DFT results

[PET-OMAD-S (machine-learned potential)] NaCl-type SnSe: mean atomic volume = 26.3 Å3/atom [measured: volume = 27.27 Å³/atom (diffraction)]